Computed values

Q: What does SevenNet-l3i5 (machine-learned potential) give for Al2 Hf6 Pt1 (P6̄2m, #189) (uniaxially strained by -0.8% along [11̄00])?
A: The volume is 20.3 Å³/atom.

Task: estimate the PBEsol result for scandium monotelluride (P6₃/mmc, #194).
Answer: volume 24.2 Å³/atom
Experimentally, it has a volume of 24.71 Å³/atom (293 K, diffraction).

Q: What does r2SCAN0 give for Br4 Cl2 Na2 Se1 (I4/m, #87)?
A: The volume is 27.7 Å³/atom.

Q: What does PBEsol give for Be3 Pb3 S2 Se4 (Cm, #8) (uniaxially strained by +0.75% along [010])?
A: The volume is 24.4 Å³/atom.

Q: What does PET-OMat-S (machine-learned potential) give for AgGaS2 (R-3m)?
A: The volume is 21.2 Å³/atom.
In the lab, AgGaS2 (I-42d) shows a volume of 21.30 Å³/atom (diffraction).

Task: estimate the PET-OMat-S (machine-learned potential) result for Ag1 Al1 In2 La1 (I4̄m2, #119).
Answer: volume 24.7 Å³/atom

Q: What does HSE06 give for Mg4 Se1 Sn1 Te4 (Cm, #8)?
A: The volume is 33.9 Å³/atom.

Q: What does PBEsol give for In2AlGaSe4 (P1)?
A: The volume is 25.8 Å³/atom.

Task: estimate the PET-OMat-S (machine-learned potential) result for As1 Be2 N3 (Cmc2₁, #36).
Answer: volume 8.8 Å³/atom

Task: estimate the PBEsol result for Ag1 Al3 Cu3 (P1, #1) (P1-ordered, unlike-pair fraction 50%).
Answer: volume 13.6 Å³/atom

Task: estimate the PBEsol result for Br1 Cl3 Ga1 Na1 (Cm, #8) (uniaxially strained by -1.2% along [010]).
Answer: volume 29.3 Å³/atom

Q: What does r2SCAN give for B2 Nb1 W1 (P1, #1) (P1-ordered, unlike-pair fraction 60%)?
A: The volume is 10.8 Å³/atom.